Crystal & Space group & Case & Functional & Remark & Result & lab value \\
\hline
tetragonal RuIrNi3Al5 & P4mm & +1% biaxial strain in the (001) plane & SCAN & - & calculated electronic band gap 0.00 eV & - \\
tetragonal Ni3P2 & P-4m2 & - & LDA & - & density of electronic states g(E) within roughly 0.2 eV on either side of the Fermi level 0.735 states/eV per atom & - \\
monoclinic LiYBr4 & P2/m & -1% uniaxial strain along [010] & HSEsol & - & calculated smallest valence-to-conduction band gap at the same k-point 4.202 eV & - \\
tetragonal CaNi2GeSi & P4/nmm & - & rVV10 & - & formation enthalpy -0.54 eV/atom & - \\
orthorhombic lanthanum ferrite (LaFeO3) & Imma & - & MACE-MPA-0 (machine-learned potential) & - & cell volume per atom 12.6 Å^3/atom & LaFeO3 (Pnma): volume 12.11 Å³/atom (diffraction) \\
orthorhombic HOF & P212121 & - & HSE06+D3 & - & unit-cell parameter a 4.152 Å; b-axis length 4.799 Å; lattice parameter c 6.061 Å; density 1.980 g cm⁻³; average nearest-neighbor distance 1.134 Å & - \\
BaAg2SiS3Se & Cmm2 & - & PBEsol & doubtful & static dielectric constant 11.5 & - \\
trigonal Sr3Mg2Ag2As4 & P-3m1 & - & r2SCAN & - & cell volume per atom 25.1 Å^3/atom & - \\
Cu2ZnGaTe4 & I-4 & -1% uniaxial strain along [100] & r2SCAN & - & density of electronic states g(E) within roughly 0.2 eV on either side of the Fermi level 0.434 states/eV per atom; strain energy E_s 0.532 meV atom⁻¹; uniaxial stress (+ tensile, − compressive) -0.620 GPa & - \\
cubic TiAgF6 & Fm-3m & - & PBEsol & - & cell volume per atom 16.6 Å^3/atom & TiAgF6 (P-1): volume 14.10 Å³/atom (diffraction) \\
tetragonal HgCdSeTe & P-4m2 & - & PBEsol & - & formation enthalpy -0.31 eV/atom & - \\
tetragonal NaIn3P2Te2 & P-4m2 & - & PBEsol & - & hole effective mass (harmonic mean over directions) 0.796 mₑ & - \\
tetragonal CsKNa2Mg4P4 & I4mm & - & PBEsol & - & hole effective mass (harmonic mean over directions) 0.719 mₑ & - \\
tetragonal Ag2CuNTe4 & P-421m & - & LDA & doubtful: it includes the strain energy of another functional's geometry & ΔE relative to the I-4 configuration 3.766 meV atom⁻¹ & - \\
tetragonal Ir5GaAl4 & P4/mmm & +4.5% shear strain between [110] and [001] & optB86b-vdW & - & calculated electronic band gap 0.00 eV & - \\
wurtzite-derived Mg2SbN3 & - & - & evGW@r²SCAN & - & calculated smallest valence-to-conduction band gap at the same k-point 3.186 eV & - \\
IrSeBr & Pmmn & at 2 GPa & rVV10 & - & cell volume per atom 22.9 Å^3/atom & - \\
orthorhombic Ni4AgCu & Amm2 & - & PET-OMat-S (machine-learned potential) & - & formation enthalpy 0.17 eV/atom & - \\
AuCuBr6 & P-3 & - & PET-OMAD-S (machine-learned potential) & - & polycrystalline shear wave velocity 1.091 km/s; Debye characteristic temperature from elastic data 123.1 K & - \\
cubic Pb6SnO8 & Fm-3m & - & SevenNet-0 (machine-learned potential) & without LO-TO splitting & maximum zone-center phonon frequency (no LO-TO splitting) 474 1/cm & - \\
trigonal CoNiCu9Al & P3m1 & - & r2SCAN & doubtful: it includes the strain energy of another functional's geometry & formation enthalpy 0.01 eV/atom & - \\
cubic indium germanate & - & - & PBEsol & - & electron band mass 0.19 mₑ & - \\
monoclinic Cd5ZnS2Te4 & Cm & +3% biaxial strain in the (001) plane, other dimensions held & PBEsol & - & electron band mass 0.06 mₑ & - \\
trigonal Ir3CuAl6 & P3m1 & - & MACE-MPA-0 (machine-learned potential) & - & shear modulus (VRH average) 79.92 GPa; modulus of elasticity (Hill average) 204.7 GPa; stiffness matrix element C11 255.9 GPa; stiffness matrix element C12 106.6 GPa; stiffness matrix element C13 90.53 GPa; stiffness matrix element C33 316.8 GPa & - \\